Compound	Symmetry	Functional	Result	experimental value
CuAu-type LiBi	-	PET-MAD-S 1.6 (machine-learned potential)	elastic constant C44 7.35 GPa; Poisson's ratio (Hill average) 0.355; longitudinal speed of sound in a polycrystal 2.626 km/s; transverse speed of sound in a polycrystal 1.244 km/s; elastic Debye temperature 144.8 K	Debye temperature = 133 K (calorimetric, T^3 term of low-temperature heat capacity in 1 kOe)
NbTiCoSi2	I-4m2	PET-OMat-S (machine-learned potential)	elastic constant C44 49.24 GPa; Poisson's ratio (Hill average) 0.322; longitudinal speed of sound in a polycrystal 6.685 km/s; transverse speed of sound in a polycrystal 3.423 km/s; elastic Debye temperature 467.6 K	-
CdHgSe2	P-4m2, #115	CHGNet 0.3.0 (machine-learned potential)	elastic constant C44 2.55 GPa; Poisson's ratio (Hill average) 0.452; longitudinal speed of sound in a polycrystal 2.712 km/s; transverse speed of sound in a polycrystal 0.800 km/s; elastic Debye temperature 87.08 K	-
Ba2TiTaO6	P4/mmm, #123	SevenNet-l3i5 (machine-learned potential)	elastic constant C44 85.71 GPa; Poisson's ratio (Hill average) 0.257; longitudinal speed of sound in a polycrystal 6.117 km/s; transverse speed of sound in a polycrystal 3.497 km/s; elastic Debye temperature 482.9 K	-
GeSnS3Se	P3m1, #156	PET-OMat-S+D3(BJ) (machine-learned potential)	elastic constant C44 10.99 GPa; Poisson's ratio (Hill average) 0.276	-
Bi4As	I4/mmm, #139	DFT (PBE)	elastic constant C44 14.11 GPa	-
KLaRu2O6	P4/mmm, #123	SevenNet-0 (machine-learned potential)	elastic constant C44 51.49 GPa	-
Ba2HgZnO4	P4/mmm, #123	PBE+D3	elastic constant C44 3.14 GPa; Poisson's ratio (Hill average) 0.358; longitudinal speed of sound in a polycrystal 3.326 km/s; transverse speed of sound in a polycrystal 1.564 km/s; elastic Debye temperature 196.8 K	-
Fe2Co3Ni3	P-4m2, #115	MEAM (force field)	elastic constant C44 100.2 GPa	-
Mo	Im-3m	LAK	elastic constant C44 93.38 GPa	C44 = 109.2 GPa (bcc, 298 K)
Sc2YGa2N5	R3m, #160	PET-OMat-S (machine-learned potential)	elastic constant C44 60.00 GPa; Poisson's ratio (Hill average) 0.346; longitudinal speed of sound in a polycrystal 6.841 km/s; transverse speed of sound in a polycrystal 3.318 km/s; elastic Debye temperature 492.5 K	-
InAl2N3	P3m1, #156	MACE-MPA-0 (machine-learned potential)	elastic constant C44 71.18 GPa; Poisson's ratio (Hill average) 0.289; Vickers hardness (empirical estimate) 13.14 GPa; longitudinal speed of sound in a polycrystal 7.837 km/s; transverse speed of sound in a polycrystal 4.271 km/s; elastic Debye temperature 615.6 K	-